First-principles data

formula & symmetry & case & method & atomic volume [Å^3/atom] & experimental value \\
\hline
Pd1 V8 & I4/mmm, No. 139 & - & MACE-MPA-0 (machine-learned potential) & 13.5 & - \\
Ag2 Pb1 Te3 & Imm2, No. 44 & - & SOGGA & 32.9 & - \\
bismuthinite (Bi2S3) & - & -2.4% uniaxial strain along [001] & rVV10 & 25.8 & unstrained Bi2S3 (Pnma): volume = 25.36 Å³/atom (diffraction) \\
Al1 La1 Ni1 Pt1 & R3m, No. 160 & - & vdW-DF-cx & 19.4 & - \\
TaNiP & P-6m2 & - & GGA-PBEsol & 13.1 & - \\
Cs1 Ge1 I1 O6 & P312, No. 149 & - & LAK & 16.8 & - \\
L12 Pt3In & Pm-3m & +1.6% biaxial strain in the (111) plane & r²SCAN+D3(BJ) & 16.2 & unstrained Pt3In (Pm-3m): volume = 15.86 Å³/atom (diffraction) \\
C5 Hf1 Nb2 Si2 & R3m, No. 160 & - & r²SCAN+SOC & 13.0 & - \\
Mo1 Pt3 Zn2 & P4/mmm, No. 123 & - & DFT-LDA & 14.1 & - \\
NaBC & P63/mmc & +3% biaxial strain in the (0001) plane & r²SCAN+D3(BJ)-ATM & 9.9 & - \\
Cr1 Rh2 Sn1 & I4/mmm, No. 139 & - & SevenNet-0 (machine-learned potential) & 15.5 & - \\
Pd2 Pt1 Zr1 & P4/mmm, No. 123 & - & vdW-DF2 & 17.8 & - \\
Hg1 Te6 Zn5 & C222, No. 21 & - & optPBE-vdW & 31.1 & - \\
27R-SiC & R3m, No. 160 & -1% uniaxial strain along [0001] & r²SCAN & 10.2 & unstrained SiC (27-layer polytype, R3m): volume = 10.34 Å³/atom (diffraction) \\
Al1 N3 Sc2 & P-3m1, No. 164 & - & rev-vdW-DF2 & 10.4 & - \\
Ir1 O2 Pd1 & R-3m, No. 166 & - & HSE & 12.4 & - \\